Calculated properties

| formula | space group | system | method | result | observed |
|---|---|---|---|---|---|
| CdHgSSe | P3m1 | under uniaxial strain of -1.5% in the [11-20] direction | GGA-PBE | mean transverse strain ε_trans 0.525 % | - |
| W4Se3Te5 | Pm | - | PBE+D3(BJ) | E_form -0.19 eV atom⁻¹ | - |
| silver bismuth sulfide (AgBiS2) | R-3m | - | revPBE | softest optical mode frequency at q = 0 (negative if unstable) 59.98 cm-1 | - |
| TaZrCN | P3m1 | - | PET-OMat-S (machine-learned potential) | G_VRH 111.1 GPa; Young's modulus E in the Hill approximation 288.5 GPa; elastic modulus C11 414.1 GPa; elastic modulus C12 144.3 GPa; elastic modulus C13 112.7 GPa; elastic modulus C33 593.0 GPa | - |
| BiSbTe | P3m1 | under uniaxial strain of +3% in the [1-100] direction | GGA-PBEsol | mean transverse strain ε_trans -1.091 % | - |
| chromium silicide (CrSi2) | Fm-3m | - | WC | calculated E_g 0.00 eV | CrSi2 (P6222): band gap 0.34 eV (300 K, bulk sample) |
| lutetium indium gallium oxide (LuInGa2O6) | R3 | - | GGA-PBEsol | electron effective mass 0.26 m_e | - |
| hafnium zirconium vanadium nitride (Hf2ZrVN4) | Cmmm | keeping the Hf2ZrNbN4 lattice | GGA-PBEsol | mean nearest-neighbour (NN) spacing 2.221 Å; average V-site bond length (6 nearest neighbors) 2.201 Å | - |
| manganese iodide (MnI2) | - | 2D sheet, uniaxial Δa/a_0 = +1%, with a the shortest lattice vector | GGA-PBEsol | IP 5.41 eV | - |
| SiGe | P-3m1 | -1.5% uniaxial strain along [0001] | GGA-PBEsol | lattice parameter a 3.932 Å; c 12.66 Å; D_calc 3.945 g/cm^3; mean nearest-neighbour (NN) spacing 2.379 Å; d_min(Ge–first shell) 2.398 Å; maximum distance from Ge to its first-shell neighbors 2.436 Å | - |
| Zr2CN | P4/mmm | -1.2% biaxial strain in the (001) plane | SevenNet-l3i5 (machine-learned potential) | strain energy 6.001 meV per atom; half-trace of the in-plane stress tensor (compression negative) -6.476 GPa | - |
| Ta3WC2N2 | Cm | -1.2% biaxial strain parallel to (100) | PET-OMAD-S (machine-learned potential) | strain energy 6.406 meV per atom; half-trace of the in-plane stress tensor (compression negative) -8.280 GPa | - |
| BP | P-6m2 | +2% biaxial strain parallel to (0001) | GFN1-xTB (tight binding) | atomic volume 16.5 Å^3/atom | unstrained BP (F-43m): volume 11.68 Å³/atom (diffraction) |
| MoSn3S7Te | R3m | - | SevenNet-0 (machine-learned potential) | G_VRH 13.44 GPa; Young's modulus E in the Hill approximation 35.01 GPa; elastic modulus C11 45.97 GPa; elastic modulus C12 19.42 GPa; elastic modulus C13 19.38 GPa; elastic modulus C33 58.16 GPa | - |
| cesium silver bismuth bromide (Cs2AgBiBr6) | Fm-3m | -2.25% [111] uniaxial strain, lateral dimensions fixed | GLLB-SC | hole eff. mass (directional harmonic avg.) 0.380 m_e | - |
| CdSiSeTe2 | R3m | - | rVV10 | lattice parameter a 3.898 Å; c 30.98 Å; D_calc 5.800 g/cm^3; mean nearest-neighbour (NN) spacing 2.819 Å; d_min(Se–first shell) 2.770 Å; maximum distance from Se to its first-shell neighbors 2.926 Å | - |